Simulation summary

## yttrium scandium aluminum nitride (Y$_2$Sc$_3$AlN$_6$) (space group No. 5), scandium-site cadmium (site 2 of 3), 1 of 9 replaced
HSE06 results
calculated widest gap in the density of states around E$_F$: 1.770 eV
calculated gap between the highest occupied and lowest unoccupied levels: 0.000 eV

## CaGa2SiN4 (space group I-42m)
DSH results
calculated widest gap in the density of states around E$_F$: 3.644 eV
calculated gap between the highest occupied and lowest unoccupied levels: 3.644 eV

## Ba2MgBi2 (space group C2/c), In substituting for Mg, 1 in 6
r2SCAN results
calculated widest gap in the density of states around E$_F$: 0.577 eV
calculated gap between the highest occupied and lowest unoccupied levels: 0.000 eV

## tungsten trioxide (space group No. 113), tungsten-site lithium, 1 of 8 replaced
optB88-vdW results
calculated widest gap in the density of states around E$_F$: 1.651 eV
expt.: undoped WO3 (P21/c): band gap 2.8 eV (approximate)

## β-silicon nitride, silicon-site aluminum, 1 of 12 replaced
HSE03 results
calculated widest gap in the density of states around E$_F$: 5.054 eV
calculated gap between the highest occupied and lowest unoccupied levels: 0.000 eV
expt.: undoped Si3N4 (amorphous): band gap 5.0 eV (approximate value)

## RbKAgP (space group P21/m)
DD-RSH-CAM results
calculated widest gap in the density of states around E$_F$: 2.267 eV
calculated gap between the highest occupied and lowest unoccupied levels: 2.267 eV

## scandium aluminum nitride (ScAl$_5$N$_6$) (space group No. 157), neutral aluminum-site vacancy (site 1 of 2), 36-atom host supercell
CAM-B3LYP results
remark: doubtful
calculated widest gap in the density of states around E$_F$: 4.398 eV

## langasite-type Sr$_3$Fe$_3$Si$_2$NbO$_{14}$
r2SCAN0 results
remark: not the ground state
calculated widest gap in the density of states around E$_F$: 5.105 eV
calculated gap between the highest occupied and lowest unoccupied levels: 5.105 eV
maximum site-projected spin moment: 4.239 Bohr magnetons
expt.: ordered moment 3.87 μB (for Fe, 1.8 K, neutron powder diffraction)

## rubidium iron iodide (Rb$_2$FeI$_4$) (space group No. 4), iodine-site bromine (site 1 of 4), 1 of 16 replaced
r2SCAN+rVV10 results
calculated widest gap in the density of states around E$_F$: 0.912 eV
calculated gap between the highest occupied and lowest unoccupied levels: 0.853 eV

## chalcopyrite silver gallium selenide, gallium-site gold, 1 of 8 replaced
r2SCAN+D4 results
remark: doubtful: the moment doesn't fit the electron count, so bands are partly filled on this k-mesh
calculated widest gap in the density of states around E$_F$: 0.593 eV
calculated gap between the highest occupied and lowest unoccupied levels: 0.000 eV
expt.: undoped AgGaSe2 (I-42d): band gap 1.8 eV

## K$_2$H$_2$VOF$_5$ (space group No. 15), neutral oxygen-site vacancy, 44-atom host supercell
r2SCAN+D3(BJ) results
remark: doubtful
calculated widest gap in the density of states around E$_F$: 3.158 eV

## tin platinum sulfide (SnPt$_4$S$_{10}$) (space group No. 12), neutral sulfur-site vacancy (site 1 of 5), 30-atom host supercell
r2SCAN+D3(BJ)+SOC results
calculated widest gap in the density of states around E$_F$: 0.358 eV
calculated gap between the highest occupied and lowest unoccupied levels: 0.358 eV

## SrGa2S4 (space group Cccm), K substituting for Sr, 1 in 4
HSE06 results
calculated widest gap in the density of states around E$_F$: 3.722 eV
calculated gap between the highest occupied and lowest unoccupied levels: 0.000 eV
expt.: undoped SrGa2S4 (orthorhombic, Fddd): band gap 4.4 eV

## CuGe2P3 (space group Cc)
HSE06 results
calculated widest gap in the density of states around E$_F$: 0.643 eV
calculated gap between the highest occupied and lowest unoccupied levels: 0.643 eV
expt.: CuGe2P3 (phase not stated): band gap 0.9 eV (298 K)

## kyanite (Al$_2$SiO$_5$), silicon-site ruthenium (site 1 of 2), 1 of 4 replaced
vdW-DF-cx results
calculated widest gap in the density of states around E$_F$: 1.873 eV
calculated gap between the highest occupied and lowest unoccupied levels: 0.880 eV
expt.: undoped Al2SiO5 (kyanite, P-1): band gap 9.4 eV (300 K, normal-incidence specular reflectance)

## manganese(II,III) oxide (space group No. 88), neutral manganese-site vacancy (site 2 of 2), 28-atom host supercell
B3PW91 results
calculated widest gap in the density of states around E$_F$: 2.297 eV
calculated gap between the highest occupied and lowest unoccupied levels: 2.297 eV
total spin moment m$_s$ of the cell: 5 Bohr magnetons
maximum site-projected spin moment: 4.468 Bohr magnetons